With r2SCAN meta-GGA, we obtain for V<sub>2</sub>MoPb (Ama2, no. 40) an atomic volume of 16.1 Å^3/atom.

With PET-MAD-S 1.6 (machine-learned potential), we obtain for B<sub>2</sub>PAs (I-42d, no. 122) an atomic volume of 12.6 Å^3/atom.

Experimentally, unstrained SrTa2O6 (Pnma) has a volume of 13.12 Å³/atom (diffraction). Calculations on SrTa<sub>2</sub>O<sub>6</sub> (P-31m, no. 162) ((10-10) plane strained biaxially by -1.2%) with MACE-MPA-0+D3(BJ) (machine-learned potential) yield an atomic volume of 14.3 Å^3/atom.

With DFT (PBEsol), we obtain for Ti<sub>4</sub>ZrFe<sub>5</sub> (P4/mmm, no. 123) (under an applied pressure of 6 GPa) an atomic volume of 12.6 Å^3/atom.

With rVV10, we obtain for BiSb<sub>3</sub>P<sub>4</sub>Te<sub>4</sub> (P1, no. 1) an atomic volume of 32.3 Å^3/atom.

Calculations on W<sub>2</sub>Co<sub>2</sub>NiRh (C2, no. 5) ((001) plane strained biaxially by +0.8%) with PET-OMAD-S (machine-learned potential) yield an atomic volume of 12.6 Å^3/atom.

Calculations on Pd<sub>2</sub>SbTe<sub>3</sub> (P-3m1, no. 164) with DFT (PBEsol) yield an atomic volume of 23.7 Å^3/atom.

With MACE-MPA-0 (machine-learned potential), we obtain for MgAlInSiO<sub>6</sub> (R3, no. 146) an atomic volume of 9.9 Å^3/atom.

With N12, we obtain for ZrAgZn2 (Fm-3m) an atomic volume of 16.6 Å^3/atom.

Calculations on NdPt2SiGe (I4mm) with DFT (PBEsol) yield an atomic volume of 17.9 Å^3/atom.

Calculations on Ba<sub>2</sub>AgLiTe<sub>2</sub>F<sub>2</sub> (P-4m2, no. 115) with DFT-LDA yield an atomic volume of 23.1 Å^3/atom.

Calculations on In<sub>3</sub>Al<sub>2</sub>N<sub>2</sub>As<sub>3</sub> (R3m, no. 160) ((0001) plane strained biaxially by +2.4%) with r2SCAN meta-GGA yield an atomic volume of 21.4 Å^3/atom.

With DFT (PBEsol), we obtain for In<sub>3</sub>PAs<sub>2</sub> (Imm2, no. 44) an atomic volume of 27.2 Å^3/atom.

As measured, CuAl2 (I4/mcm) has a volume of 14.96 Å³/atom (diffraction). With EAM (force field), we obtain for CuAl<sub>2</sub> (I4/mmm, no. 139) an atomic volume of 15.2 Å^3/atom.

Calculations on TaNb<sub>2</sub>SiC<sub>4</sub> (P3m1, no. 156) (P3m1 chemical order, 30% hetero-pairs) with r2SCAN meta-GGA yield an atomic volume of 13.2 Å^3/atom.

Calculations on Pt<sub>9</sub>LiAg<sub>2</sub> (P-3m1, no. 164) ((0001) plane strained biaxially by +0.8%) with DFT (PBEsol) yield an atomic volume of 15.0 Å^3/atom.

Measurements on unstrained SiC (P3m1) find a volume of 10.35 Å³/atom (diffraction). With Tersoff (force field), we obtain for 21R-SiC (uniaxial [1-100] strain of -3%) an atomic volume of 10.2 Å^3/atom.

In experiments on C5H8NO3PS (P21/c) at ambient pressure, the volume is 10.40 Å³/atom (200 K, diffraction). Calculations on C<sub>5</sub>H<sub>8</sub>NO<sub>3</sub>PS (P2<sub>1</sub>/c, no. 14) (under an applied pressure of 3 GPa) with rVV10 yield an atomic volume of 9.1 Å^3/atom.

Calculations on ScGa<sub>2</sub>InN<sub>4</sub> (Pmm2, no. 25) with HSE06 hybrid DFT yield an atomic volume of 13.1 Å^3/atom.

Calculations on Ca5Ga4Ge (P4/mmm) with PET-OMat-S (machine-learned potential) (remark: doubtful: it relaxed to a cell whose proportions differ from the given one's by over 8%) yield an atomic volume of 24.7 Å^3/atom.

Calculations on Si<sub>7</sub>C<sub>5</sub>Ge<sub>2</sub> (R3m, no. 160) (under an applied pressure of 2 GPa) with DFT-LDA yield an atomic volume of 12.6 Å^3/atom.

Calculations on MgBeSi2P4 (I-4) with PBEsol0 yield an atomic volume of 18.4 Å^3/atom.

With DFT-LDA, we obtain for SrPd<sub>2</sub>CdAl (I-4m2, no. 119) an atomic volume of 20.2 Å^3/atom.

Calculations on Fe5GaIn2 (P4/mmm) with r2SCAN meta-GGA yield an atomic volume of 14.5 Å^3/atom.

Measurements on FeNi (P4/mmm) find a volume of 11.49 Å³/atom (diffraction). Calculations on L10 FeNi (P4/mmm) with MEAM (force field) yield an atomic volume of 11.5 Å^3/atom.

With WC, we obtain for Mg2HgSnSe4 (Pmm2) an atomic volume of 23.0 Å^3/atom.

With DFT (PBEsol), we obtain for GeSi<sub>7</sub>C<sub>2</sub> (Imm2, no. 44) an atomic volume of 15.5 Å^3/atom.

Calculations on ZnZrPd2 (P63/mmc) with r2SCAN+SOC yield an atomic volume of 16.9 Å^3/atom.

Calculations on SnTiSSe3 (Pm) with r2SCAN+rVV10 yield an atomic volume of 23.9 Å^3/atom.

Calculations on CsKSb<sub>3</sub> (Fmmm, no. 69) with PET-MAD-S 1.6 (machine-learned potential) yield an atomic volume of 44.6 Å^3/atom.

When C7H10O5 (P1) at ambient pressure is measured, the volume is 8.71 Å³/atom (100 K, diffraction). Calculations on C<sub>7</sub>H<sub>10</sub>O<sub>5</sub> (P1, no. 1) (under an applied pressure of 4 GPa) with MACE-MPA-0+D3(BJ) (machine-learned potential) (remark: doubtful: it relaxed to a cell whose proportions differ from the given one's by over 8%) yield an atomic volume of 7.9 Å^3/atom.

With r2SCAN meta-GGA, we obtain for Hf<sub>4</sub>MgC<sub>2</sub>As (P-6m2, no. 187) an atomic volume of 17.0 Å^3/atom.